Task: estimate the DFT (PBEsol) result for Ag3SbO4 in P-43n, no. 218 ([110] axis strained uniaxially by -2%) (remark: without LO-TO splitting).
Answer: ω_max(Γ) 625 cm-1

Task: estimate the HISS result for Ti2Rh2Co3Ni in Fmmm, no. 69.
Answer: N(E) within ~0.4 eV of EF 0.319 states/eV per atom

Q: What does SCAN+rVV10 give for Ir3Zn in P4/mmm, no. 123?
A: The volume per atom is 13 Å^3/atom.

Task: estimate the DFT (PBEsol) result for Heusler MnCo2Ge ([111] axis strained uniaxially by +0.8%).
Answer: net magnetization 1.2 μB/atom
When unstrained MnCo2Ge (Fm-3m) is measured, the saturation moment per atom is 1.27 μB (magnetisation measurement).

Q: What does r2SCAN meta-GGA give for chalcopyrite CuAlSe2 ([110] axis strained uniaxially by +1.5%)?
A: The volume per atom is 22 Å^3/atom.
Measurements on unstrained CuAlSe2 (I-42d) find a volume of 21.54 Å³/atom (diffraction).

Q: What does PBEsol+DMFT give for B11 TiAu in P4/nmm, no. 129 ([110], [001] shear strain component = +3.38%)?
A: The largest long-lived d-shell local moment in the paramagnetic state is 0.129 μ_B, the largest instantaneous d-shell moment m_inst is 1.657 μ_B and the mass enhancement m*/m is 1.151.

Task: estimate the DFT-LDA result for Ag2AuTlTiSe4 in P-42m, no. 111 (remark: doubtful: it includes the strain energy of another functional's geometry).
Answer: formation enthalpy -0.4 eV/atom

Task: estimate the WC result for BaSrSeTe in R3m, no. 160 (remark: without LO-TO splitting).
Answer: ω_max(Γ) 146 cm-1

Task: estimate the HSE06 hybrid DFT result for Sr2IrCd in Cm, no. 8 ((001)-plane biaxial strain: +2.25%).
Answer: calculated E_gap 0.0 eV

Task: estimate the HSE06 hybrid DFT result for 2H-PbI2 in P-3m1.
Answer: calculated E_gap 2.9 eV
When it is measured, the band gap is 2.32 eV (298 K, direct).

Task: estimate the r2SCAN+rVV10 result for Ti2Ru in P4/mmm, no. 123.
Answer: N(E) within ~0.2 eV of EF 0.826 states/eV per atom

Q: What does rVV10 give for Pt3TeSSe4 in P3m1, no. 156?
A: The formation enthalpy is -0.3 eV/atom.

Q: What does r2SCAN meta-GGA give for SrMoF6 in I4/m, no. 87 ([110] axis strained uniaxially by +2%)?
A: The volume per atom is 21 Å^3/atom.

Q: What does MS2 give for Zr2MoPd in Fm-3m, no. 225?
A: The formation enthalpy is -0.4 eV/atom.

Task: estimate the r2SCAN meta-GGA result for AlBAs2 in P-4m2 (+1% biaxial strain in the (001) plane, other dimensions held).
Answer: strain-induced change in total energy 2.413 meV atom⁻¹ and average in-plane stress (σxx + σyy)/2 (tensile > 0) 2.111 GPa

Task: estimate the HSE12s result for CuAs3O8 in C2/m, no. 12 (remark: doubtful: it relaxed to a cell whose proportions differ from the given one's by over 8%).
Answer: volume per atom 14 Å^3/atom

Task: estimate the r2SCAN meta-GGA result for pyrite-type PdSe2.
Answer: volume per atom 20 Å^3/atom
Measurements on PdSe2 (Pbca) find a volume of 21.20 Å³/atom (diffraction).

Q: What does SCAN+rVV10 give for In5AlAs2Sb4 in P3m1, no. 156?
A: The volume per atom is 31 Å^3/atom.

Q: What does r2SCAN+SOC give for In4AsPSb2 in Cm, no. 8 ([010], [100] shear strain component = +3.6%)?
A: The strain-induced change in total energy is 2.512 meV atom⁻¹ and the shearing stress (τ) is 0.724 GPa.

Q: What does DFT (PBEsol) give for Al3B2Sb5 in R3m, no. 160?
A: The volume per atom is 25 Å^3/atom.

Q: What does r2SCAN+SOC give for ordered YW0.5Mo0.5 in P4mm, no. 99?
A: The N(E) within ~0.2 eV of EF is 0.984 states/eV per atom and the Fermi velocity averaged over the Fermi surface is 3.108 10⁵ m/s.

Q: What does HSEsol give for Al4B2N4AsP in Cm, no. 8?
A: The calculated Eg (direct) is 1.825 eV.

Q: What does r2SCAN meta-GGA give for rock salt SrO (at 4 GPa)?
A: The calculated Eg (direct) is 3.846 eV.
As measured, SrO (NaCl structure, Fm-3m) at ambient pressure has a smallest direct gap of 5.79 eV (2 K, at X).

Q: What does PET-OMat-S (machine-learned potential) give for Ba2InPO6 in Fm-3m (remark: without LO-TO splitting)?
A: The ω_max(Γ) is 687 cm-1.